DFT results

[MACE-MPA-0 (machine-learned potential)] K2TaNbO6 (space group P4mm): atomic volume = 13.4 A^3/atom
[PBEsol] Ba2ZrTiO6 (space group Pmm2), at 6 GPa: atomic volume = 13.3 A^3/atom
[PET-OMAD-S (machine-learned potential)] LuRuB (space group P-62m), +1% biaxial strain in the (0001) plane: atomic volume = 13.8 A^3/atom
[SCAN] Ag: atomic volume = 16.9 A^3/atom; vs lab value: volume = 16.87 Å³/atom (diffraction)
[WC] SnPb2S3 (space group Immm): atomic volume = 24.9 A^3/atom
[MACE-MPA-0 (machine-learned potential)] FeGe2 (space group Fmmm), external pressure of 10 GPa: atomic volume = 13.5 A^3/atom
[LDA] ZrTa2Fe (space group P4/mmm): atomic volume = 16.4 A^3/atom
[PBE] Cr4Tl13Si4 (space group Imm2): atomic volume = 24.9 A^3/atom
[PET-MAD-S 1.6 (machine-learned potential)] Hf3Zr3CN5 (space group P2/m): atomic volume = 12.1 A^3/atom
[r2SCAN] 3C-SiC: atomic volume = 10.3 A^3/atom; vs lab value: volume = 10.35 Å³/atom (diffraction)
[PBE+D3(BJ)] ZnSn3O4 (space group I4mm), -2% uniaxial strain along [001]: atomic volume = 16.8 A^3/atom
[RPBE] Al3N2P (space group P3m1): atomic volume = 13.7 A^3/atom
[PBEsol] SnGa4Se7 (space group Pc), uniaxial strain ε = +1% along [001]: atomic volume = 26.3 A^3/atom; vs lab value: unstrained SnGa4Se7 (Pc): volume = 26.25 Å³/atom (293 K, diffraction)
[PBE] cubic Ag2O (space group Pn-3m): atomic volume = 18.9 A^3/atom; vs lab value: volume = 17.50 Å³/atom (diffraction)
[PBEsol] TiPtNi2Si4 (space group Pm): atomic volume = 13.6 A^3/atom
[MACE-MPA-0 (machine-learned potential)] dolomite-type SrB2SnO6: atomic volume = 12.3 A^3/atom; vs lab value: volume = 11.82 Å³/atom (diffraction)